Computed values

At the HISS level, Ga7InTeSe7 (#156) shows a computed widest band gap in the vicinity of the Fermi level of 1.234 eV and a computed ε(lowest unoccupied) − ε(highest occupied) of 1.234 eV.

In experiments on Sc2S3 (Fddd), the band gap is 2.8 eV. At the HISS level, scandium(III) sulfide (#70) shows a computed widest band gap in the vicinity of the Fermi level of 2.490 eV and a computed ε(lowest unoccupied) − ε(highest occupied) of 2.490 eV.

At the evGW0@r2SCAN level, Cd2SnO4 (Pbam) shows a computed widest band gap in the vicinity of the Fermi level of 1.698 eV and a computed ε(lowest unoccupied) − ε(highest occupied) of 1.698 eV.

At the HSE06 level, V(Ag)^{0} (site 1 of 2) in Ag2BaGeSeTe3 (#1) (periodic cell with 32 atoms) shows a computed widest band gap in the vicinity of the Fermi level of 0.394 eV and a computed ε(lowest unoccupied) − ε(highest occupied) of 0.000 eV.

At the M11 level, a neutral Ga-on-In antisite (site 1 of 2) in In2Ga3Al3P8 (Pm) (32-atom cell) shows a computed widest band gap in the vicinity of the Fermi level of 6.213 eV and a computed ε(lowest unoccupied) − ε(highest occupied) of 6.213 eV.

According to r2SCAN+D3(BJ), V(Pt)^{0} in PtHf3Se8 (#164) (periodic cell with 48 atoms) has a computed widest band gap in the vicinity of the Fermi level of 0.424 eV and a computed ε(lowest unoccupied) − ε(highest occupied) of 0.000 eV.

According to DD-RSH-CAM, SnHfO4 (#47) has a computed widest band gap in the vicinity of the Fermi level of 5.144 eV and a computed ε(lowest unoccupied) − ε(highest occupied) of 5.144 eV.

At the PBEsol level, pyrite-type GeN2 (#205) shows a computed widest band gap in the vicinity of the Fermi level of 2.351 eV and a computed ε(lowest unoccupied) − ε(highest occupied) of 2.351 eV.

According to HSE06, V(Cd)^{0} (site 1 of 2) in Zn2CdS3 (#8) (periodic cell with 36 atoms) (remark: doubtful: the run may have ended in a false, metastable or unconverged electronic or spin state) has a computed widest band gap in the vicinity of the Fermi level of 2.736 eV and a computed ε(lowest unoccupied) − ε(highest occupied) of 0.000 eV.

In experiments on undoped Cu2CdSnS4 (stannite, I-42m), the band gap is 1.29 eV (direct). According to HSE06, Zn(Cu) in stannite copper cadmium tin sulfide (#121) (1 of 8 replaced) (remark: doubtful) has a computed widest band gap in the vicinity of the Fermi level of 0.928 eV.

Experimentally, undoped Ta2O5 (phase not stated) has a band gap of 4.0 eV (approximate). According to HSE06, Mo(Ta) in tantalum pentoxide (#65) (8.33% Mo-doped) (remark: doubtful) has a computed widest band gap in the vicinity of the Fermi level of 1.990 eV.

According to HSE06, trigonal silver fulminate (AgNCO) (#148) has a computed widest band gap in the vicinity of the Fermi level of 4.235 eV and a computed ε(lowest unoccupied) − ε(highest occupied) of 4.235 eV.

In the lab, undoped SiO2 (quartz, P3121) shows a band gap of 9.0 eV (approximate). According to HSE06, Ir(Si) in alpha-cristobalite silica (#92) (1 of 8 replaced) has a computed widest band gap in the vicinity of the Fermi level of 2.811 eV, a computed ε(lowest unoccupied) − ε(highest occupied) of 2.811 eV and a total spin magnetic moment of the cell of 3 μB.

At the HSE06 level, Mn(Cu) in stannite CdCu2SiTe4 (1 of 8 replaced) (remark: doubtful: the moment doesn't fit the electron count, so bands are partly filled on this k-mesh) shows a computed widest band gap in the vicinity of the Fermi level of 1.093 eV, a computed ε(lowest unoccupied) − ε(highest occupied) of 0.000 eV, a total spin magnetic moment of the cell of 4.75 μB and a largest on-site spin moment of 4.403 μB.

According to r²SCAN, SnCuScS3 (#36) has a computed widest band gap in the vicinity of the Fermi level of 1.304 eV and a computed ε(lowest unoccupied) − ε(highest occupied) of 1.304 eV.

At the HSE06 level, P substituting for S (site 1 of 2) in a sheet of Zr3S5Te (1 in 20) shows a computed widest band gap in the vicinity of the Fermi level of 1.304 eV and a computed ε(lowest unoccupied) − ε(highest occupied) of 0.000 eV.

In the lab, MgMoO4 (C2/m) shows an optical gap of 4.97 eV (the energy at which the edge's Urbach tails converge, from 100 to 500 K, by optical absorption, on a single crystal). At the HSE06 level, Hf(Mo) (site 1 of 2) in beta-magnesium molybdate (#12) (1 of 4 replaced) shows a computed widest band gap in the vicinity of the Fermi level of 2.354 eV, a computed ε(lowest unoccupied) − ε(highest occupied) of 1.400 eV, a total spin magnetic moment of the cell of 2 μB and a largest on-site spin moment of 0.633 μB.

Experiment gives Cu2ZnSnSe4 (tetragonal (kesterite or stannite), I-4) a band gap of 0.95 eV (300 K, spectroscopic ellipsometry). At the r²SCAN level, stannite-type CZTSe shows a computed widest band gap in the vicinity of the Fermi level of 0.306 eV and a computed ε(lowest unoccupied) − ε(highest occupied) of 0.000 eV.

At the HSE06 level, Mo substituting for V in Sr3MgV2O9 (P-3m1) (1 in 6) shows a computed widest band gap in the vicinity of the Fermi level of 1.758 eV, a computed ε(lowest unoccupied) − ε(highest occupied) of 0.687 eV, a total spin magnetic moment of the cell of 1 μB and a largest on-site spin moment of 0.824 μB.

Experiment gives CuAlTe2 (I-42d) a band gap of 2.18 eV (single crystal, 80 K, absorption edge from transmission and reflection). At the vdW-DF2 level, chalcopyrite copper aluminum ditelluride shows a computed widest band gap in the vicinity of the Fermi level of 1.102 eV and a computed ε(lowest unoccupied) − ε(highest occupied) of 1.102 eV.

According to r2SCAN+rVV10, V(F)^{0} in SnMn2F6 (#162) (periodic cell with 27 atoms) (remark: doubtful) has a computed widest band gap in the vicinity of the Fermi level of 1.256 eV.

At the PBEsol level, LaYO3 (P6/mmm) shows a computed widest band gap in the vicinity of the Fermi level of 1.764 eV and a computed ε(lowest unoccupied) − ε(highest occupied) of 1.764 eV.

According to HSE06, P(Cu)^{0} in CuMg2Ca2P3 (#194) (periodic cell with 48 atoms) has a computed widest band gap in the vicinity of the Fermi level of 0.711 eV and a computed ε(lowest unoccupied) − ε(highest occupied) of 0.711 eV.

At the HSE06 level, Al3Ga3N4P2 (#115) shows a computed widest band gap in the vicinity of the Fermi level of 1.319 eV and a computed ε(lowest unoccupied) − ε(highest occupied) of 1.319 eV.

According to r²SCAN, Se(As) (site 3 of 3) in Al6P2As3Sb (#156) (1 of 12 replaced) (remark: doubtful) has a computed widest band gap in the vicinity of the Fermi level of 0.486 eV.

At the vdW-DF3-opt1 level, Au substituting for Mg (site 2 of 2) in Mg2CdZn3Te6 (P1) (1 in 4) shows a computed widest band gap in the vicinity of the Fermi level of 0.830 eV and a computed ε(lowest unoccupied) − ε(highest occupied) of 0.000 eV.

According to HSE06, a neutral Ba interstitial in BaIrAlO6 (P312) (54-atom cell) has a computed widest band gap in the vicinity of the Fermi level of 0.204 eV, a total spin magnetic moment of the cell of 10 μB and a largest on-site spin moment of 0.707 μB.

Experiment gives HgCu2GeS4 (high-temperature orthorhombic, Pmn21) a band gap of 1.6 eV. According to optB88-vdW+U, stannite HgCu2GeS4 (#121) has a computed widest band gap in the vicinity of the Fermi level of 0.427 eV and a computed ε(lowest unoccupied) − ε(highest occupied) of 0.427 eV.

At the r2SCAN+rVV10 level, Sb(P)^{0} in Al4PAsSb2 (#160) (periodic cell with 32 atoms) shows a computed widest band gap in the vicinity of the Fermi level of 0.614 eV and a computed ε(lowest unoccupied) − ε(highest occupied) of 0.614 eV.

According to PBEsol, Te(Cl) in CN5H4Cl (#9) (1 of 4 replaced) has a computed widest band gap in the vicinity of the Fermi level of 1.232 eV and a computed ε(lowest unoccupied) − ε(highest occupied) of 0.233 eV.

At the r²SCAN level, Ni(Co) in CoAgF4 (#10) (1 of 4 replaced) shows a computed widest band gap in the vicinity of the Fermi level of 0.552 eV and a computed ε(lowest unoccupied) − ε(highest occupied) of 0.105 eV.

At the r2SCAN+rVV10 level, As(Te) (site 2 of 6) in Zn2CdBe3Te6 (#156) (1 of 24 replaced) shows a computed widest band gap in the vicinity of the Fermi level of 1.712 eV and a computed ε(lowest unoccupied) − ε(highest occupied) of 0.000 eV.